First-principles data

As measured, CaTiO3 (I4/mcm) has a volume of 11.76 Å³/atom (298 K, diffraction). PET-MAD-S 1.6 (machine-learned potential) predicts that tetragonal CaTiO3 (space group I4/mcm) has a volume of 11.2 Å³ per atom. SevenNet-l3i5+D3(BJ) (machine-learned potential) gives AsLiO2 (space group R-3m, rhombohedral) a formation energy of -1.22 eV per atom. As measured, BaI2 (Pnma) has a = 8.922, b = 5.304, c = 10.695 Å (diffraction, on the paper's own axes). As measured, unstrained BaI2 (C23, Pnma) has a density of 5.15 g/cm³. DFT (PBE) gives PbCl2-type BaI2 (uniaxial strain ε = +1.5% along [100]) a lattice constant a of 9.105 Å, a lattice constant b of 5.389 Å, a lattice constant c of 10.80 Å, a density of 4.901 g/cm³, a mean distance to the nearest neighbour of 3.542 Å and a shortest distance from Ba to its first shell of neighbours of 3.518 Å. DFT (PBE) gives Cl2Li5PS4 (space group Amm2, orthorhombic) an electron effective mass of 1.24 electron masses. DFT (PBEsol) predicts that IrCu2Al3 (space group Cmmm) (+2.4% biaxial strain in the (001) plane) has a volume of 13.3 Å³ per atom. In the lab, Gd (P63/mmc) shows a density of 7.89 g/cm³ (hcp, 293 K) and a = 3.629, c = 5.76 Å (hcp, 293 K). DFT (PBEsol) predicts that hcp Gd (space group P63/mmc) has a density of 8.337 g/cm³, a mean distance to the nearest neighbour of 3.515 Å, a lattice constant a of 3.562 Å, a lattice constant c of 5.700 Å and a mean distance from the Gd site to its 12 nearest neighbours of 3.538 Å. DFT (r2SCAN) predicts that Au2NiAg (space group F-43m) (at 10 GPa) has a mean Fermi velocity of 6.245 10⁵ m/s. PET-OMAD-S (machine-learned potential) predicts that MoP (molybdenum phosphide) (space group P-6m2, hexagonal) has a shear modulus (Hill average) of 111.8 GPa, a Young's modulus (Hill average) of 286.5 GPa, an elastic constant C11 of 301.5 GPa, an elastic constant C12 of 126.3 GPa, an elastic constant C13 of 185.7 GPa and an elastic constant C33 of 427.4 GPa. DFT (PBEsol) predicts that BCFe (space group P63mc, hexagonal) has a density of states within about 0.2 eV of the Fermi level of 0.359 states/eV per atom, a spin polarisation near the Fermi level of -24.60 % and a largest spin moment on one atom of 2.633 μB. hybrid DFT (HSE06) gives Li2VSe2 (space group P-4m2) (+6.75% shear strain between [001] and [100]) a calculated band gap of 0.00 eV. As measured, CaF3K (Pnma) has a band gap of 10.86 eV. PBEsol+D3(BJ) predicts that CaF3K fluoroperovskite (space group Pm-3m, cubic) has a calculated band gap of 6.37 eV. DFT (r2SCAN) gives ordered Ba0.5Ca0.5Al4 (space group Cmmm, orthorhombic) (remark: doubtful: it includes the strain energy of another functional's geometry) a formation energy of -0.24 eV per atom. GFN1-xTB (tight binding) predicts that TiGe3C4 (space group P3m1) (remark: without LO-TO splitting) has a highest zone-center phonon of 739 cm⁻¹. DFT (PBEsol) predicts that a 2D sheet of PbCl2 (lead chloride) has a formation energy of -1.13 eV per atom. DFT (LDA) predicts that NiCu4 intermetallic (space group C2/m, monoclinic) (-1% equibiaxial strain in (100)) has a lattice constant a of 8.212 Å, a lattice constant b of 2.452 Å, a lattice constant c of 6.005 Å, a density of 9.785 g/cm³, a mean distance to the nearest neighbour of 2.440 Å and a shortest distance from Ni to its first shell of neighbours of 2.445 Å. DFT (PBE) predicts that N2SiZn (space group P3m1, trigonal) has an electron effective mass of 0.21 electron masses. DFT (PBEsol) predicts that orthorhombic LiMgN has a formation energy of -0.73 eV per atom. DFT (PBE) gives ordered BaTe0.25Se0.75 (space group Pm-3m, cubic) a formation energy of -1.99 eV per atom. In the lab, AlLaO3 (Pm-3m) at ambient pressure shows a volume of 11.11 Å³/atom (diffraction). PBEsol+D3 gives cubic AlLaO3 (space group Pm-3m, cubic) (under an applied pressure of 9 GPa) a volume of 10.3 Å³ per atom. DFT (PBEsol) gives ScGaO3 (scandium gallium oxide) (space group R32, rhombohedral) an elastic constant C33 of 289.4 GPa, an elastic constant C44 of 78.36 GPa, a Poisson's ratio (Hill average) of 0.317, a longitudinal speed of sound in a polycrystal of 7.860 km/s, a transverse speed of sound in a polycrystal of 4.068 km/s and an elastic Debye temperature of 616.3 K. DFT (LDA) gives CsMn2P2 (cesium manganese phosphide) (space group I4/mmm, tetragonal) (remark: doubtful: the run may have ended in a false, metastable or unconverged electronic or spin state) a magnetic moment of 0.64 μB per atom. HSE06@PBE predicts that ordered LiCl0.5Br0.5 (space group R-3m, rhombohedral) (applied [1-100]–[0001] shear of +0.75%) has a calculated smallest direct gap of 6.112 eV. Experimentally, O2Si (P3221) has a volume of 12.54 Å³/atom (diffraction). non-SCC DFTB (tight binding) predicts that O2Si (space group Pna21, orthorhombic) has a volume of 13.9 Å³ per atom. Experiment gives Li3N (P6/mmm) a band gap of 2.18 eV (hexagonal alpha-Li3N, single crystal, optical measurement). DFT (PBE) predicts that α-Li3N has a calculated band gap of 1.11 eV.